Calculated properties

Q: What does GW (G0W0@r²SCAN) give for YScO3 [Pnma] (-2% uniaxial strain along [001])?
A: The calculated direct band gap is 6.941 eV and the median optical excitation energy is 10.90 eV.

Task: estimate the PBEsol result for In3GaP3As [P3m1, No. 156] (remark: doubtful: the gap is so narrow that the bands may be crossed or inverted).
Answer: calculated direct band gap 0.047 eV

Q: What does DSH give for C4H5N3O5 [P-1]?
A: The calculated direct band gap is 5.606 eV.

Q: What does r²SCANh give for CaLaBiZrO6 [R3, No. 146]?
A: The calculated direct band gap is 4.640 eV and the median optical excitation energy is 8.583 eV.

Q: What does HSE06@PBE give for WSTe [P63mc, No. 186]?
A: The calculated direct band gap is 1.966 eV.

Q: What does LDA give for C4H6N4O3S2 [P-1] (at 2 GPa)?
A: The calculated direct band gap is 3.315 eV.

Task: estimate the r²SCAN+rVV10 result for NaCaLaBr6 [P3, No. 143] (on the lattice of NaSrLaBr6).
Answer: calculated direct band gap 3.666 eV

Task: estimate the LC-ωPBE result for HfZr2S5Te [P1, No. 1] (+2% biaxial strain in the (001) plane).
Answer: calculated direct band gap 6.628 eV

Q: What does DD-RSH-CAM give for B2CS [I-42d, No. 122]?
A: The calculated direct band gap is 2.337 eV.

Q: What does HSE06 give for CdGeCl4 [C2/m] (on the lattice of CdGeBr4)?
A: The calculated direct band gap is 4.386 eV.

Q: What does HSE06 give for Mg3Nb2O8 [C2/m, No. 12] (-2% uniaxial strain along [100])?
A: The calculated direct band gap is 6.080 eV and the median optical excitation energy is 10.02 eV.

Q: What does GAM give for MgPbP2 [I-42d, No. 122] (+2.4% uniaxial strain along [001])?
A: The calculated direct band gap is 0.591 eV.

Q: What does sX-LDA give for Hf3ZrS5Te3 [P3m1, No. 156] (+1.6% biaxial strain in the (0001) plane) (remark: doubtful: the gap is so narrow that the bands may be crossed or inverted)?
A: The calculated direct band gap is 0.466 eV.

Q: What does TM give for C10H24P2O4 [C2/m, No. 12] (-1% uniaxial strain along [001])?
A: The calculated direct band gap is 3.414 eV.

Task: estimate the HSE06 result for InGa3Al4As8 [C2] (at 3 GPa).
Answer: calculated direct band gap 1.782 eV and harmonic average of the effective mass of holes over crystal directions 0.215 m0

Measurements on unstrained CrSi2 (P6222) find a smallest direct gap of 0.67 eV (optical absorption).
Task: estimate the WC result for C40 CrSi2 [P6222, No. 180] (+1.5% biaxial strain in the (0001) plane, other dimensions held).
Answer: calculated direct band gap 0.450 eV

Experimentally, BaAl2O4 (P63) has an optical gap of 6.5 eV (roughly, at 10 K, by ultraviolet excitation spectroscopy, on a powder).
Task: estimate the HSE06 result for high-temperature hexagonal BaAl2O4 (-1.2% biaxial strain in the (0001) plane).
Answer: calculated direct band gap 5.866 eV, strain energy 2.879 meV atom⁻¹ and average in-plane stress (tensile positive) -2.382 GPa

Task: estimate the LDA result for thiourea (CH4N2S) [Pnma, No. 62] (at 4 GPa).
Answer: calculated direct band gap 2.988 eV

Task: estimate the r²SCAN+D3(BJ) result for BTe3O3F15 [P63/m].
Answer: calculated direct band gap 5.030 eV

Task: estimate the HSE06 result for SrBa2Te3 [P-3m1, No. 164] (on the lattice of SrPb2Te3).
Answer: calculated direct band gap 2.477 eV and harmonic average of the effective mass of holes over crystal directions 0.329 m0

Task: estimate the PBEsol+D3 result for Ca3MgGe4O12 [Pm].
Answer: calculated direct band gap 2.491 eV

Q: What does LDA give for SrB2PbO6 [R-3, No. 148]?
A: The calculated direct band gap is 2.651 eV.

Task: estimate the r²SCAN+D3(BJ) result for beta-acetonitrile (C2H3N) [Cmc21, No. 36] (+3% uniaxial strain along [010]).
Answer: calculated direct band gap 7.053 eV

Task: estimate the GW (G0W0@r²SCAN) result for Pb2H2Cl4 [P21/c, No. 14].
Answer: calculated direct band gap 2.561 eV